DFT results

r²SCAN gives PS$_2$Sc$_4$Se (Imma) (Imma ordering, 46% unlike pairs) a density of states within about 0.4 eV of the Fermi level of 0.442 states/eV per atom and an energy relative to the P2/m order of -0.691 meV/atom.

r²SCAN gives Fe$_2$Ni$_2$Pt$_3$ (Cm) (-3% equibiaxial strain in (010)) a net magnetic moment of 1.22 μB per atom.

LDA predicts that FeNi$_3$ (I4/mmm) (lattice fixed to that of FePd$_3$) has a net magnetic moment of 1.21 μB per atom. Measurements on unstrained FeNi3 (Cu3Au type, Pm-3m) find a saturation moment per atom of 1.2 μB (ordered, approximate).

r²SCAN+rVV10 gives massicot (OPb) (+3.6% equibiaxial strain in (100)) a volume of 20.2 Å³ per atom. As measured, unstrained OPb (Pbcm) has a volume of 19.08 Å³/atom (diffraction).

r²SCAN gives AsCs$_4$I (P4/mmm) (P2/m ordering, 67% unlike pairs) a volume of 58.1 Å³ per atom.

r²SCAN gives Ag$_2$BiIn$_5$Ni$_2$ (P3m1) (under 0.5 GPa) a change in volume of -0.716 %.

HISS gives SrNdPd2As2 (Imm2) a density of states within about 0.4 eV of the Fermi level of 0.215 states/eV per atom, a spin polarisation near the Fermi level of 1.63 % and a largest spin moment on one atom of 3.030 μB.

HSE06 gives CoFe$_3$Mn$_2$ (C2/m) (-0.8% equibiaxial strain in (001)) a theoretical band gap of 0.00 eV.

optB86b-vdW+U+SOC predicts that LaCoGe3 (I4mm) has a theoretical band gap of 0.00 eV. In experiments on LaCoGe3 (I4mm), the band gap is 0 eV (a metal, no gap).

PET-OMat-S (machine-learned potential) gives CdZr$_4$ (C2/m) a shear modulus (Hill average) of 27.19 GPa, a Young's modulus (Hill average) of 73.21 GPa, a Poisson's ratio (Hill average) of 0.346, a longitudinal speed of sound in a polycrystal of 4.084 km/s, a transverse speed of sound in a polycrystal of 1.982 km/s and an elastic Debye temperature of 233.5 K.

r²SCAN predicts that Cu$_3$Nb (Fm-3m) has a density of states within about 0.2 eV of the Fermi level of 0.356 states/eV per atom, a mean Fermi velocity of 4.217 10⁵ m/s, a shear modulus (Hill average) of 53.66 GPa, a Young's modulus (Hill average) of 146.1 GPa, an elastic constant C11 of 202.5 GPa and an elastic constant C12 of 162.3 GPa.

HISS gives La4Zn3 (R-3) a volume of 28.3 Å³ per atom.

MACE-MPA-0 (machine-learned potential) predicts that Ir3Sn4 (R-3m) has an elastic constant C44 of 64.51 GPa, a Poisson's ratio (Hill average) of 0.372, a longitudinal speed of sound in a polycrystal of 4.110 km/s, a transverse speed of sound in a polycrystal of 1.853 km/s and an elastic Debye temperature of 226.9 K.

PET-OMAD-S (machine-learned potential) predicts that Hg$_2$MgSTe$_2$ (Cm) has a lowest optical phonon at the zone centre (negative if imaginary) of 19.16 cm⁻¹.

PBEsol+DMFT predicts that AlMnPt$_2$ (Cmmm) (biaxially strained by +3% in the (010) plane, cell otherwise fixed) (remark: not the ground state) has a largest lasting moment of a d shell in the paramagnet of 3.863 μB and a largest instantaneous moment of a d shell of 3.967 μB.

GGA-PBEsol predicts that BBe$_2$F$_2$KO$_3$ (R32) has a volume of 11.8 Å³ per atom. In experiments on it, the volume is 11.78 Å³/atom (diffraction).

TASK predicts that InGa2AlP4 (I-4) has a theoretical band gap of 2.41 eV.

GGA-PBEsol predicts that Ag$_2$CuNiSn$_2$ (Immm) has a volume of 17.4 Å³ per atom.

EV93 predicts that ZrS3 (Cmcm) has a mean electron effective mass of 0.79 electron masses.

rVV10 gives C32H22CuN8O4S4 (P1) (remark: doubtful) a hole mass (harmonic mean over directions) of 3.155 m_e.

LAK predicts that HgKRbSb (P6$_3$mc) has a theoretical band gap of 0.00 eV.

r²SCAN gives O$_6$SrTeZr (P312) a mean electron effective mass of 0.58 electron masses.

GGA-PBEsol predicts that Al$_3$CoHf$_2$ (P6$_3$/mmc) has a transverse speed of sound in a polycrystal of 3.291 km/s and an elastic Debye temperature of 432.3 K.

r²SCAN gives Cr$_2$O$_3$ (Immm) (moments aligned in the same direction) a volume of 10.3 Å³ per atom. In the lab, Cr2O3 (R-3c) shows a volume of 9.64 Å³/atom (diffraction).